Calculated properties

1. Bi4Te2Se [No. 166], under uniaxial strain of -0.8% in the [1-100] direction: PET-OMAD-S+D3(BJ) (machine-learned potential) energy relative to the unstrained structure 0.121 meV atom⁻¹, uniaxial stress (+ tensile, − compressive) -0.147 GPa
2. TaCo3 [No. 166], uniaxial [0001] strain of +4.5%, laterally clamped: PBE mean nearest-neighbor separation 2.513 angstrom, d_min(Co–first shell) 2.447 angstrom, longest Co–X distance (X = first-shell neighbor) 2.707 angstrom
3. Li2BiGaO4 [P-3m1]: MACE-MPA-0 (machine-learned potential) formation enthalpy -1.54 eV/atom
4. Hg3S2Se [C2]: LDA mh* (harmonic average over directions) 1.082 m_e
5. ZrTaGe2 [No. 25], uniaxial [010] strain of -2.4%, laterally clamped: PBEsol density of states within about 0.2 eV of the Fermi energy 0.534 states/eV per atom, energy relative to the unstrained structure 9.956 meV atom⁻¹, uniaxial stress (+ tensile, − compressive) -7.468 GPa
6. IrCoSi2 [No. 26]: MACE-MPA-0 (machine-learned potential) lowest zone-center optical phonon frequency (negative if imaginary) 92.66 cm⁻¹
7. ZnTe [P63/mmc]: LDA density of states within about 0.2 eV of the Fermi energy 0.274 states/eV per atom, average vF 5.919 10⁵ m/s
8. MoS2, 2D sheet, uniaxial strain εxx = +1%, x ∥ shortest lattice vector: non-SCC DFTB+LJ (tight binding) lowest zone-center optical phonon frequency (negative if imaginary) 479.1 cm⁻¹
9. monoclinic ZrO2 [P21/c], +1% uniaxial strain along [010]: PBEsol atomic volume 11.7 A^3/atom [observed: unstrained ZrO2 (P21/c): volume = 11.70 Å³/atom (diffraction)]
10. ScBiFe2O6 [No. 146], (0001)-layered antiferromagnetic order: LDA calculated Eg (direct) 0.401 eV
11. Zn2SSe [P3m1]: PBE lowest zone-center optical phonon frequency (negative if imaginary) 59.33 cm⁻¹, ⟨ε∞⟩ 6.495
12. NaLuAl4 [No. 6]: PBEsol average distance from the Lu site to its 14 nearest neighbors 3.183 angstrom
13. ordered Ge0.125Si0.875 [No. 115]: PBE compression modulus 85 GPa
14. ordered Zr0.5Ti0.5N [No. 187]: PET-OMat-S (machine-learned potential) atomic volume 10.9 A^3/atom
15. Bi3SbSeTe5 [Cm], -1% biaxial strain in the (100) plane: PBE+D3 (remark: doubtful: the gap is so narrow that the bands may be crossed or inverted) calculated Eg (direct) 0.145 eV
16. Ti2SnO6 [No. 21]: PBEsol+U atomic volume 21.1 A^3/atom
17. MoAs [No. 109]: RPBE calculated energy gap 0.00 eV
18. LuInGa2O6 [No. 146]: HSE03 calculated Eg (direct) 3.696 eV
19. Ta3W3N4 [P4mm]: MACE-MPA-0 (machine-learned potential) polycrystalline shear modulus in the Voigt-Reuss-Hill approximation 97.02 GPa, Young's modulus (Voigt–Reuss–Hill average) 262.4 GPa, second-order elastic constant C11 506.6 GPa, second-order elastic constant C12 348.6 GPa, second-order elastic constant C13 195.6 GPa, second-order elastic constant C33 326.3 GPa
20. NaCuSe [P4/nmm], +2.4% biaxial strain in the (110) plane: PBE+D3(BJ)+U atomic volume 18.6 A^3/atom [observed: unstrained NaCuSe (P4/nmm): volume = 19.11 Å³/atom (diffraction)]
21. ZnCl2, 2D sheet: PBEsol valence band maximum below the vacuum level 7.73 eV
22. SnSSe [P-3m1], +1.5% biaxial strain in the (0001) plane: PBE+D3(BJ) electron band mass 0.31 m_e
23. Li6V7O14 [No. 2]: PBE+U formation enthalpy -2.48 eV/atom
24. antifluorite Na2Se [Fm-3m], -2% uniaxial strain along [001]: PBE density ρ 2.623 g/cc, mean nearest-neighbor separation 2.951 angstrom, d_min(Se–first shell) 2.951 angstrom, longest Se–X distance (X = first-shell neighbor) 2.951 angstrom, average Poisson strain 0.500 % [observed: unstrained Na2Se (Fm-3m): density = 2.62 g/cm³ (298 K)]